Computed values

| formula | space group | system | method | remark | result | observed |
|---|---|---|---|---|---|---|
| GaNi2Si | #194 | - | PBEsol | - | density of states within about 0.2 eV of the Fermi energy 0.321 states/eV per atom; VRH shear modulus G 35.02 GPa; VRH-averaged elastic modulus E 98.51 GPa; elastic constant C11 283.9 GPa; elastic constant C12 113.5 GPa; elastic constant C13 115.8 GPa | - |
| Cr3Si-type RhNb3 | - | - | LAK | - | density of states within about 0.2 eV of the Fermi energy 0.545 states/eV per atom | - |
| GeNb3C3Sn | #25 | +1.5% biaxial strain in the (001) plane | LDA | - | density of states within about 0.2 eV of the Fermi energy 0.512 states/eV per atom | - |
| Sc3AlO | P63/mmc | - | r2SCAN | - | electrical resistivity at 300 K 87 uOhm cm | - |
| In2ScAl2N5 | R3m | - | PBEsol | - | atomic volume 13 Å³/atom | - |
| tetradymite-type Hf2PTe2 | R-3m | - | rVV10 | - | density of states within about 0.2 eV of the Fermi energy 0.356 states/eV per atom; VRH shear modulus G 27.35 GPa; VRH-averaged elastic modulus E 68.31 GPa; elastic constant C11 121.3 GPa; elastic constant C12 33.08 GPa; elastic constant C13 19.88 GPa | - |
| KF2 | #166 | - | WC | - | atomic volume 21 Å³/atom | - |
| BiFrN2 | #227 | - | HSE06 | - | ΔE_f 1.1 eV/atom | - |
| As2S2Se | #160 | - | v2-sregTM | doubtful | reciprocal of the direction-averaged inverse hole effective mass 0.419 m0 | - |
| Al2Ga2In3As7 | #160 | on the lattice of In3Ga2Al2Sb7 | PBEsol | - | theoretical band-gap energy 0.0 eV | - |
| Al4GaN2P3 | #119 | -3.6% biaxial strain in the (001) plane | PET-OMat-S (machine-learned potential) | - | atomic volume 16 Å³/atom | - |
| In2CdCu2Se3S2 | #8 | - | HISS | - | theoretical E_g (direct) 1.494 eV; reciprocal of the direction-averaged inverse hole effective mass 0.414 m0 | - |
| InGaN2 | I-42d | -0.5% biaxial strain in the (001) plane | rSCAN | - | theoretical E_g (direct) 0.830 eV | In0.5Ga0.5N (alloy, wurtzite, P63mc): band gap = 1.75 eV (film, 295 K, optical absorption) |
| CuSnS2 | #53 | - | MS-PBEl | - | atomic volume 20 Å³/atom | - |
| Zr6Si2P | #189 | - | HSE06 | - | atomic volume 19 Å³/atom | - |
| PbPtAl2Sr | #107 | - | HSE06 | - | lowest Γ-point phonon frequency excluding acoustic modes (imaginary reported as negative) 66.42 cm^-1 | - |
| Ca2N2S | C2/c | -0.8% uniaxial strain along [010] | r2SCAN | - | lowest Γ-point phonon frequency excluding acoustic modes (imaginary reported as negative) 92.47 cm^-1 | - |
| Ga3AlSb3N | Pmm2 | - | PBEsol | - | lowest Γ-point phonon frequency excluding acoustic modes (imaginary reported as negative) 44.65 cm^-1 | - |
| Cu2RuW | #139 | - | LDA (VWN) | - | density of states within about 0.2 eV of the Fermi energy 0.579 states/eV per atom; ⟨v_F⟩ 4.885 10⁵ m/s | - |
| BiLaLi2Se3S | #6 | - | PBEsol | - | mean high-frequency relative permittivity 8.971; directionally averaged long-wavelength refractive index 2.995 | - |
| O1-nickel dioxide | #164 | -0.75% uniaxial strain along [1-100] | r2SCAN+D3(BJ) | - | strain energy 0.652 meV per atom; uniaxial stress (tension positive) -2.667 GPa | - |
| SnNiCuSc | #216 | - | PBEsol | - | lowest Γ-point phonon frequency excluding acoustic modes (imaginary reported as negative) 112.8 cm^-1; λ_e-ph 0.315; electron mean free path (EMFP) at room temperature 6.496 nm | - |
| AlCuZr | #194 | on the lattice of TiCuAl | r2SCAN | doubtful | phonon contribution to the basal-plane electrical resistivity at room temperature 115.3 uOhm cm; phonon contribution to the c-axis resistivity at room temperature 16.80 uOhm cm; λ_e-ph 0.916; electron mean free path (EMFP) at room temperature 2.304 nm | - |
| BiMg4SbN6 | #8 | - | PET-MAD-S 1.6 (machine-learned potential) | - | ΔE_f -0.4 eV/atom | - |